Computed values

formula & space group & case & method & remark & atomic volume [Å³ per atom] & experimental value \\
\hline
GeSiO4 & Cmmm & - & PET-OMAD-S+D3(BJ) (machine-learned potential) & - & 8.5 & - \\
TaW2 & Fmmm & +0.75% uniaxial strain along [010] & PBE & - & 16.8 & - \\
cubic Laves phase ZrV2 & - & -3.6% biaxial strain in the (001) plane & r²SCAN & - & 16.3 & unstrained ZrV2 (Fd-3m): volume = 17.15 Å³/atom (diffraction) \\
Sr2VSbO6 & P4/mmm & - & PET-OMat-S (machine-learned potential) & - & 13.1 & - \\
cubic mercuric fluoride & - & - & PW91 & - & 14.9 & volume = 14.17 Å³/atom (diffraction) \\
L10 TiGa & P4/mmm & +2.4% uniaxial strain along [001] & PBE & - & 15.9 & - \\
B1-MoN & Fm-3m & - & PBE & - & 10.2 & MoN (P63mc): volume = 10.01 Å³/atom (diffraction) \\
TaVO5 & P2_1/m & - & optB86b-vdW & - & 13.0 & TaVO5 (Pnma): volume = 16.19 Å³/atom (diffraction) \\
PtAu & P-6m2 & - & PBE & - & 16.7 & - \\
Ba2SrV2O7 & I4/mmm & - & PBE+U & - & 14.1 & - \\
CoAl7 & Pmmm & - & SevenNet-l3i5 (machine-learned potential) & doubtful: it relaxed to a cell whose proportions differ from the given one's by over 8% & 15.1 & - \\
ordered Al0.25Ga0.75N & P3m1 & -2.25% uniaxial strain along [11-20] & r²SCAN & - & 11.0 & - \\
tungsten trisulfide & P6/mmm & - & GFN1-xTB (tight binding) & - & 27.6 & - \\
K2LiTe3 & Cmcm & - & PBEsol & - & 34.3 & - \\
ReMnPt4Ga2 & R-3m & - & PET-OMat-S (machine-learned potential) & - & 15.4 & - \\
NaZnO4 & P2/m & +0.75% uniaxial strain along [010] & LDA & - & 10.2 & - \\
AgTe & F-43m & - & PBEsol & - & 29.8 & AgTe (Pnma): volume = 25.74 Å³/atom (diffraction) \\
SnGe2Se3 & P-3m1 & +3% biaxial strain in the (0001) plane & r²SCAN & - & 24.6 & - \\
TaNbS5 & P2/m & - & PBEsol & - & 23.9 & - \\
alpha-magnesium antimonide & - & +0.5% biaxial strain in the (11-20) plane & PET-OMat-S (machine-learned potential) & - & 26.7 & unstrained Mg3Sb2 (P-3m1): volume = 26.18 Å³/atom (diffraction) \\
IrCo & R-3m & - & PBE & - & 12.9 & - \\
Mg2AsI & R3m & - & PBE+D3(BJ) & - & 30.6 & - \\
AgCuAl4 & P4/mmm & - & PBEsol & - & 17.4 & - \\
Cu2Cl3 & R-3c & - & LDA & - & 17.0 & - \\
Mo6CaS8 & R-3 & - & PBE & - & 18.7 & - \\
Bi2Sb2S3Te3 & R3m & +2% biaxial strain in the (001) plane & PBE+D3(BJ) & - & 28.7 & - \\
MgPbZn2Te4 & P-4m2 & - & PBE & - & 35.0 & - \\
fcc iridium & Fm-3m & - & LDA & - & 14.0 & volume = 14.15 Å³/atom (diffraction) \\
ruthenium tetroxide & C2/c & at 6 GPa & LDA & - & 11.3 & - \\
PbSrHfTiO6 & Pmm2 & - & SevenNet-l3i5 (machine-learned potential) & - & 13.6 & - \\
TaNb2Se6 & C2/m & +1.5% biaxial strain in the (001) plane & PBE+D3(BJ) & - & 21.3 & - \\
Cs2FI & R-3m & at 4.5 GPa & MACE-MPA-0 (machine-learned potential) & - & 33.5 & - \\